We ran PET-MAD-S 1.6 (machine-learned potential) on Hf2TaAu (space group P4/mmm) (remark: doubtful: it relaxed to a cell whose proportions differ from the given one's by over 8%) and found that its elastic constant C44 is 89.47 GPa and its Poisson's ratio (Hill average) is 0.390. When HfGeO4 (space group I4_1/amd) is calculated with MACE-MPA-0 (machine-learned potential), the elastic constant C44 is 74.18 GPa, the Poisson's ratio (Hill average) is 0.329, the longitudinal speed of sound in a polycrystal is 6.399 km/s, the transverse speed of sound in a polycrystal is 3.232 km/s and the elastic Debye temperature is 473.1 K. We ran EAM (force field) on FeNiCu2 (space group P4mm) and found that its elastic constant C44 is 83.63 GPa, its Poisson's ratio (Hill average) is 0.334, its longitudinal speed of sound in a polycrystal is 4.895 km/s, its transverse speed of sound in a polycrystal is 2.447 km/s and its elastic Debye temperature is 360.6 K. When SrCaNI (space group R-3m) is calculated with PET-OMat-S+D3(BJ) (machine-learned potential), the elastic constant C44 is 27.04 GPa, the Poisson's ratio (Hill average) is 0.249, the longitudinal speed of sound in a polycrystal is 4.419 km/s, the transverse speed of sound in a polycrystal is 2.555 km/s and the elastic Debye temperature is 292.0 K. When Rb2LiCrBr6 (space group P-3m1) is calculated with PBEsol, the elastic constant C44 is 1.07 GPa, the largest spin moment on one atom is 2.858 μB and the Poisson's ratio (Hill average) is 0.332. When LaIrAl (space group P-62m) is calculated with PET-OMat-S (machine-learned potential), the elastic constant C44 is 48.30 GPa, the Poisson's ratio (Hill average) is 0.353, the longitudinal speed of sound in a polycrystal is 3.954 km/s, the transverse speed of sound in a polycrystal is 1.887 km/s and the elastic Debye temperature is 228.6 K. When TlGaSe2 (space group I4/mcm) is calculated with PBEsol+D3, the elastic constant C44 is 19.50 GPa, the Poisson's ratio (Hill average) is 0.275, the longitudinal speed of sound in a polycrystal is 2.996 km/s, the transverse speed of sound in a polycrystal is 1.669 km/s and the elastic Debye temperature is 188.9 K. We ran MACE-MPA-0 (machine-learned potential) on SrAu2Zn2 (space group I4/mmm) and found that its elastic constant C44 is 20.72 GPa and its Poisson's ratio (Hill average) is 0.380. We ran MACE-MPA-0 (machine-learned potential) on Ir2MgAl (space group P4/mmm) and found that its elastic constant C44 is 116.2 GPa, its Poisson's ratio (Hill average) is 0.273, its longitudinal speed of sound in a polycrystal is 5.252 km/s, its transverse speed of sound in a polycrystal is 2.937 km/s and its elastic Debye temperature is 400.9 K. When ST12 Ge is calculated with Tersoff (force field), the elastic constant C44 is 22.91 GPa, the Poisson's ratio (Hill average) is 0.229, the Vickers hardness (empirical estimate) is 3.326 GPa, the longitudinal speed of sound in a polycrystal is 3.363 km/s, the transverse speed of sound in a polycrystal is 1.995 km/s and the elastic Debye temperature is 235.5 K. As measured, Ge (Fd-3m) has a longitudinal speed of sound of 5400 m/s. As measured, Ge (cubic, Fd-3m) has a transverse speed of sound of 3.207 km/s (0 K). As measured, Ge (diamond cubic, Fd-3m) has a Poisson's ratio of 0.278 (125 to 375 K). As measured, Ge (diamond, Fd-3m) has a Knoop hardness of 800 kgf/mm² (298 K). As measured, Ge (phase not stated) has a Debye temperature of 374 K (low temperature limit). When CrRuIrGa (space group F-43m) is calculated with r2SCAN (remark: not the ground state), the elastic constant C44 is 163.9 GPa, the largest spin moment on one atom is 2.334 μB, the Poisson's ratio (Hill average) is 0.269, the longitudinal speed of sound in a polycrystal is 5.817 km/s, the transverse speed of sound in a polycrystal is 3.268 km/s and the elastic Debye temperature is 455.1 K. We ran SevenNet-0 (machine-learned potential) on SrCa2Al (space group P4mm) and found that its elastic constant C44 is 10.33 GPa, its Poisson's ratio (Hill average) is 0.332, its longitudinal speed of sound in a polycrystal is 3.695 km/s, its transverse speed of sound in a polycrystal is 1.852 km/s and its elastic Debye temperature is 185.2 K. When Ta5Mo2 (space group I4/mmm) is calculated with EAM (force field), the elastic constant C44 is 92.15 GPa, the Poisson's ratio (Hill average) is 0.334, the longitudinal speed of sound in a polycrystal is 4.513 km/s, the transverse speed of sound in a polycrystal is 2.251 km/s and the elastic Debye temperature is 291.0 K. We ran PBEsol on NiAs-type AlAs and found that its elastic constant C44 is 35.21 GPa, its Poisson's ratio (Hill average) is 0.308, its longitudinal speed of sound in a polycrystal is 5.529 km/s, its transverse speed of sound in a polycrystal is 2.911 km/s and its elastic Debye temperature is 369.3 K. As measured, AlAs (F-43m) has a longitudinal speed of sound of 5.7 km/s (approximate, derived from GaAs/AlAs superlattice line frequencies with elastic model, along growth axis, Raman folded acoustic phonons). As measured, AlAs (sphalerite, F-43m) has a Debye temperature of 417 K. As measured, AlAs (zincblende, F-43m) has a Poisson's ratio of 0.3. We ran PET-OMAD-S (machine-learned potential) on Hf4GaAsN2 (space group P-6m2) and found that its elastic constant C44 is 124.5 GPa, its Poisson's ratio (Hill average) is 0.260, its longitudinal speed of sound in a polycrystal is 4.809 km/s, its transverse speed of sound in a polycrystal is 2.740 km/s and its elastic Debye temperature is 366.8 K. When CdInSbS (space group R3m) is calculated with PBEsol, the elastic constant C44 is 15.71 GPa, the Poisson's ratio (Hill average) is 0.331, the longitudinal speed of sound in a polycrystal is 3.664 km/s, the transverse speed of sound in a polycrystal is 1.844 km/s and the elastic Debye temperature is 198.6 K. When HfNb4C3 (space group P6_3/mmc) is calculated with PET-MAD-S 1.6 (machine-learned potential), the elastic constant C44 is 63.77 GPa and the Poisson's ratio (Hill average) is 0.294. We ran MACE-MPA-0 (machine-learned potential) on Cr2SbTe6 (space group P-31m) (remark: not the ground state) and found that its elastic constant C44 is 11.38 GPa, its Poisson's ratio (Hill average) is 0.354, its longitudinal speed of sound in a polycrystal is 2.837 km/s, its transverse speed of sound in a polycrystal is 1.350 km/s and its elastic Debye temperature is 147.4 K. We ran PET-OMat-S (machine-learned potential) on MgSc4C2S (space group P-6m2) and found that its elastic constant C44 is 17.16 GPa, its Poisson's ratio (Hill average) is 0.279, its longitudinal speed of sound in a polycrystal is 6.327 km/s, its transverse speed of sound in a polycrystal is 3.504 km/s and its elastic Debye temperature is 446.5 K. When WPd3Cu2 (space group P4/mmm) is calculated with EAM (force field) (remark: doubtful: it relaxed to a cell whose proportions differ from the given one's by over 8%), the elastic constant C44 is 68.14 GPa, the Poisson's ratio (Hill average) is 0.384, the longitudinal speed of sound in a polycrystal is 4.173 km/s, the transverse speed of sound in a polycrystal is 1.812 km/s and the elastic Debye temperature is 249.4 K. We ran HSE06 on Cs3Rb2AuSb2 (space group R-3m) and found that its elastic constant C44 is 3.82 GPa, its Poisson's ratio (Hill average) is 0.302, its longitudinal speed of sound in a polycrystal is 2.213 km/s, its transverse speed of sound in a polycrystal is 1.180 km/s and its elastic Debye temperature is 111.2 K. When Ba2SH2 (space group P-3m1) is calculated with PET-OMAD-S (machine-learned potential), the elastic constant C44 is 18.59 GPa, the Poisson's ratio (Hill average) is 0.290, the longitudinal speed of sound in a polycrystal is 3.790 km/s, the transverse speed of sound in a polycrystal is 2.061 km/s and the elastic Debye temperature is 234.5 K. We ran r2SCAN on chalcopyrite ZnSiAs2 (space group I-42d) and found that its elastic constant C44 is 64.07 GPa, its Poisson's ratio (Hill average) is 0.239, its longitudinal speed of sound in a polycrystal is 5.519 km/s, its transverse speed of sound in a polycrystal is 3.231 km/s and its elastic Debye temperature is 383.9 K. In the lab, it shows a Debye temperature of 347 K (calorimetric, specific heat). We ran PET-OMAD-S (machine-learned potential) on BaPd2GaSb (space group P4/nmm) and found that its elastic constant C44 is 15.87 GPa, its Poisson's ratio (Hill average) is 0.382, its longitudinal speed of sound in a polycrystal is 3.598 km/s, its transverse speed of sound in a polycrystal is 1.574 km/s and its elastic Debye temperature is 188.1 K.